At the DFT (LDA) level, a 2D form of YCI shows an average DOS within approximately ±0.2 eV of the Fermi level of 0.273 states/eV per atom.
According to DFT-PBEsol, SnGa2O4 (Ama2) (+2.25% shear strain between [001] and [100]) has a mean nearest-neighbor separation of 1.884 Å, a minimum distance from Sn to its nearest neighbors of 2.129 Å and a first-shell Sn bond distance (max.) of 2.255 Å.
According to r2SCAN+D3(BJ), hexagonal PbSiC$_{2}$ (P6$_{3}$mc) has a V/N of 14 Å3/atom.
According to DFT-PBEsol, a 2D form of HfSnS$_{2}$Se$_{2}$ has an a of 3.651 Å, a cell length b of 6.456 Å, a mean nearest-neighbor separation of 2.589 Å and a thickness between the outermost atoms of 3.264 Å.
When CuY (Pm-3m) is measured, a = 3.476 Å (CsCl type, 298 K). At the DFT-PBE level, CuY (Pm-3m) shows a density ρ of 5.999 g/cm³, a mean nearest-neighbor separation of 3.015 Å, an a of 3.482 Å and a mean distance d$_{avg}$ of the 8 nearest atoms from the Y site of 3.015 Å.
According to PBE+D3, trigonal Cd$_{2}$SSe (P3m1) (+3% biaxial strain in the (11-20) plane) has a V/N of 27 Å3/atom.
Measurements on unstrained Sb2Se2Te (R3m) find a volume of 28.79 Å³/atom (diffraction). At the DFT (LDA) level, rhombohedral Sb$_{2}$Se$_{2}$Te (R-3m) (+2% biaxial strain in the (0001) plane) shows a V/N of 28 Å3/atom.
At the rev-vdW-DF2 level, hexagonal Mo$_{3}$TaS$_{2}$Te$_{6}$ (P-6m2) shows an average DOS within approximately ±0.4 eV of the Fermi level of 0.417 states/eV per atom.
According to DFT-PBEsol, trigonal lanthanum scandate (P3m1) (at 12 GPa) has a volume change of -7.611 %.
According to DFT-PBEsol, orthorhombic Fe$_{2}$PtNi intermetallic (Pmmm) has a total magnetic moment per atom of 1.6 μ_B/atom.
In the lab, SrO (Fm-3m) at ambient pressure shows a volume of 17.01 Å³/atom (diffraction). According to PET-MAD-S 1.6 (machine-learned potential), rock-salt SrO (Fm-3m) (at 8 GPa) has a V/N of 16 Å3/atom.
At the DFT-r2SCAN level, monoclinic Fe$_{3}$Ni$_{4}$ intermetallic (C2/m) shows a calculated band gap E$_{g}$ of 0.0 eV.